Computed values

HSE06@PBE gives In₂AlGaMg₂O₈ (#6) (uniaxial strain ∥ [001]: +3%) a calculated smallest direct gap of 3.656 eV. GGA-PBE gives zinc-blende SiGe (F-43m) (+0.75% biaxial strain in the (001) plane) a calculated smallest direct gap of 1.147 eV. GGA-PBEsol gives an atomically thin sheet of SnZrS₄ a calculated smallest direct gap of 1.449 eV. GGA-PBEsol gives a sheet of SnPtS4 a calculated smallest direct gap of 1.700 eV. HSE06@PBE predicts that InGaAlN3 (Cm) (+3% biaxial strain in the (001) plane) has a calculated smallest direct gap of 2.156 eV. HSE06@PBE predicts that Li₅AgCl₆ (#164) has a calculated smallest direct gap of 5.062 eV. LDA predicts that ordered Sb₂Se₁.₅S₁.₅ (#31) has a calculated smallest direct gap of 0.831 eV. When Sb2Se1.5S1.5 (alloy, Pnma) is measured, the band gap is 1.33 eV (nanostructure, optical absorption). LDA gives ZrSSe (#164) a calculated smallest direct gap of 0.659 eV. WC gives Cd₆S₅Se (#156) a calculated smallest direct gap of 0.642 eV. GGA-PBE gives GeTi₃O₈ (#47) (cell parameters taken from GeSn₃O₈) a calculated smallest direct gap of 0.714 eV. HSE06@PBE gives MgZnGe₂O₆ (#146) (uniaxial strain ∥ [11-20]: -2.4%) a calculated smallest direct gap of 4.982 eV. r²SCAN predicts that ordered Sn₀.₅Si₀.₅O₂ (#187) (cell parameters taken from GeSiO₄) has a calculated smallest direct gap of 4.831 eV. r²SCAN+rVV10 predicts that ordered RbBr₀.₅Cl₀.₅ (#123) has a calculated smallest direct gap of 5.196 eV. GW (G₀W₀@PBE) gives alpha-quartz GeO₂ (#154) a calculated smallest direct gap of 6.024 eV. Measurements on GeO2 (P3221) find a band gap of 6.6 eV (hexagonal, quartz type). GGA-PBE predicts that wurtzite ZnS (P63mc) (started as wurtzite) has a calculated smallest direct gap of 2.078 eV. In the lab, it shows a band gap of 3.91 eV (2H, 2 K, gap at Gamma). GGA-PBEsol predicts that ordered Hf₀.₅Zr₀.₅O₂ (#65) ((001) plane strained biaxially by +1.5%) has a calculated smallest direct gap of 3.412 eV. PW91 predicts that cubic perovskite YAlO3 (Pm-3m) has a calculated smallest direct gap of 3.474 eV. WC predicts that cubic SnTiO3 (Pm-3m) has a calculated smallest direct gap of 1.068 eV. GGA-PBEsol gives CO₂ (#180) a calculated smallest direct gap of 6.397 eV. GGA-PBEsol gives rutile MnF₂ a calculated smallest direct gap of 2.108 eV. In the lab, it shows a band gap of 9.0 eV (rutile). BLYP+D3 predicts that zinc-blende ZnTe has a calculated smallest direct gap of 1.061 eV. Experiment gives it a band gap of 2.2 eV (sphalerite). LDA (VWN) gives BaSrTi₂O₆ (#225) a calculated smallest direct gap of 1.776 eV. When BaSrTi2O6 (alloy, Pm-3m) is measured, the smallest direct gap is 3.96 eV (film, optical transmittance). GGA-PBE gives Ta₂O₅ (#59) a calculated smallest direct gap of 2.932 eV. In the lab, Ta2O5 (Amm2) shows a band gap of 4.0 eV (powder, diffuse reflectance). HSE06@PBE gives HfSiC2 (R3m) (+2.25% shear strain between [11-20] and [1-100]) a calculated smallest direct gap of 2.114 eV. HSE06@PBE gives LiInPI (R3m) (at 2 GPa) a calculated smallest direct gap of 1.568 eV. HSE predicts that ordered Cs₀.₅Rb₀.₅I₄ (#7) has a calculated smallest direct gap of 2.685 eV. HSE06@PBE gives Cs₂PdBr₄ (#123) a calculated smallest direct gap of 2.868 eV. GGA-PBE predicts that cubic BaZrO₃ ((001) plane strained biaxially by -1.5%) has a calculated smallest direct gap of 3.353 eV. Measurements on unstrained BaZrO3 (cubic perovskite, Pm-3m) find a smallest direct gap of 4.86 eV (UV-visible transmittance). r²SCAN gives Al2PAs (R3m) (+2.4% biaxial strain in the (0001) plane, other dimensions held) a calculated smallest direct gap of 2.376 eV. GGA-PBE predicts that SrCaTi₂O₆ (#123) has a calculated smallest direct gap of 2.163 eV. LDA gives In₂AlP₃ (#156) (uniaxial strain ∥ [0001]: -1.6%) a calculated smallest direct gap of 0.937 eV. HSE06@PBE predicts that Mg₄Zn₃O₇ (#8) has a calculated smallest direct gap of 4.480 eV.